First-principles data

Formula	Space group	System	Functional	Remark	Result	experiment
C20H10N4S2	P-1	at 3 GPa	HSE06+D3(BJ)	-	calculated minimum direct band gap 1.280 eV	-
BaSeP2O8	C2/m, monoclinic	ε_biax = -3% in the (001) plane	BLYP+D3	-	calculated minimum direct band gap 2.993 eV	-
CBrN	P4/nmm, tetragonal	P = 1 GPa	rVV10	-	calculated minimum direct band gap 4.865 eV	-
C8H32N4O16P4	I-4	at 4 GPa	HSE06+D3(BJ)	-	calculated minimum direct band gap 7.809 eV; reciprocal of the direction-averaged inverse hole effective mass 5.464 m_e	-
SrHgGeSe4	Ama2, orthorhombic	P = 2 GPa	HSE06	-	calculated minimum direct band gap 1.958 eV	SrHgGeSe4 (Ama2) at ambient pressure: band gap = 2.42 eV (powder)
CsLaCdTe3	Cmcm	+1.5% uniaxial strain along [100]	B3LYP	-	calculated minimum direct band gap 2.865 eV	-
C10H8As3O6Ta	C2, monoclinic	-	HSE06+D3	-	calculated minimum direct band gap 2.766 eV	-
NaAlAsH	P63mc, hexagonal	-	GGA-PBEsol	-	calculated minimum direct band gap 2.408 eV	-
YGaF6	Fm-3m, cubic	-	revPBE0	-	calculated minimum direct band gap 9.780 eV	-
YbBiO4	I41/amd, tetragonal	at the lattice parameters of YbVO4	HSE06	4f levels left out	calculated minimum direct band gap 2.709 eV	-
YGaO3	Pm-3m	on the lattice of LaGaO3	r²SCAN	-	calculated minimum direct band gap 3.862 eV	-
chalcopyrite AgGaS2	I-42d	-	HSE06	-	calculated minimum direct band gap 2.273 eV	band gap = 2.7 eV (77 K, photoluminescence excitation)
C2H6Hg2O6S2	C2/c, monoclinic	P = 1.5 GPa	r²SCAN+D3(BJ)	-	calculated minimum direct band gap 3.542 eV	-
C24H18N6	P-1, triclinic	-	HSE06+D3	-	calculated minimum direct band gap 0.633 eV	-
C18H4Cl4As4S4	P-1	+3% uniaxial strain along [001], other dimensions held	HSE12s+SOC	-	calculated minimum direct band gap 1.497 eV	-
C4H4N8	P21/c	at 2 GPa	HSE06+D3(BJ)	-	calculated minimum direct band gap 3.332 eV	-